DFT results

CsH (Cmcm) was studied in r2SCAN meta-GGA, where its r2SCAN electronic dielectric constant equals 3.24.
Within r2SCAN meta-GGA, BiInSe2I (R3m) is found to have a r2SCAN electronic dielectric constant of 8.51.
HgCl·H₂O (C2) was studied in r2SCAN meta-GGA, where its r2SCAN electronic dielectric constant equals 3.52.
Within r2SCAN meta-GGA, Ba₂SrIn₂O₆ (I4/mmm) is found to have a r2SCAN electronic dielectric constant of 4.15.
Within r2SCAN meta-GGA, BaPbHf₂O₆ (Fm3̄m) is found to have a r2SCAN electronic dielectric constant of 5.19.
TlNbTeO₅ (Cc) was studied in r2SCAN meta-GGA, where its r2SCAN electronic dielectric constant equals 4.99.
CsNaSe (P4/nmm) was studied in r2SCAN meta-GGA, where its r2SCAN electronic dielectric constant equals 3.78.
Rb3Cu3As2 (R-3m) was studied in r2SCAN meta-GGA, where its r2SCAN electronic dielectric constant equals 6.50.
Within r2SCAN meta-GGA, γ-InSe (R3m) is found to have a r2SCAN electronic dielectric constant of 7.23. In the lab, it shows an electronic permittivity of 7 (layered, along c, reflectivity).
beta-TeO2 (Pbca) was studied in r2SCAN meta-GGA, where its r2SCAN electronic dielectric constant equals 4.84. Experiment gives TeO2 (alpha, tetragonal paratellurite, P41212) an electronic permittivity of 5.38 (single crystal, along c, 300 K, FT-IR reflectance).
Ca(SCN)₂ (P4̄m2) was studied in r2SCAN meta-GGA, where its r2SCAN electronic dielectric constant equals 3.33.
Within r2SCAN meta-GGA, LiLaTa₂O₇ (I4̄m2) is found to have a r2SCAN electronic dielectric constant of 4.05.
Within r2SCAN meta-GGA, PbBeSiO4 (Cm) is found to have a r2SCAN electronic dielectric constant of 3.56.
Within r2SCAN meta-GGA, TlIn₃Br₄ (Pmm2) is found to have a r2SCAN electronic dielectric constant of 6.63.
Within r2SCAN meta-GGA, Cs₂SnBr₆ (P3̄m1) is found to have a r2SCAN electronic dielectric constant of 3.41.
Cs2KSbCl6 (Fm-3m) was studied in r2SCAN meta-GGA, where its r2SCAN electronic dielectric constant equals 2.87.
Within r2SCAN meta-GGA, K₂NaSbSe₄ (I4̄2m) is found to have a r2SCAN electronic dielectric constant of 4.76.
Within r2SCAN meta-GGA, CaMgBr₄ (R3̄m) is found to have a r2SCAN electronic dielectric constant of 3.14.
Within r2SCAN meta-GGA, TlPbCl3 (R3c) is found to have a r2SCAN electronic dielectric constant of 4.05.
ordered Ga₀.₅Al₀.₅BrCl (Fmm2) was studied in r2SCAN meta-GGA, where its r2SCAN electronic dielectric constant equals 3.34.
SrNH (R3m) was studied in r2SCAN meta-GGA, where its r2SCAN electronic dielectric constant equals 4.35.
Within r2SCAN meta-GGA, ZnIBr₃ (Fddd) is found to have a r2SCAN electronic dielectric constant of 4.20.
Within r2SCAN meta-GGA, CuBC4N4 (P-43m) is found to have a r2SCAN electronic dielectric constant of 3.12.
RbAcO₂ (R3̄m) was studied in r2SCAN meta-GGA, where its r2SCAN electronic dielectric constant equals 3.42.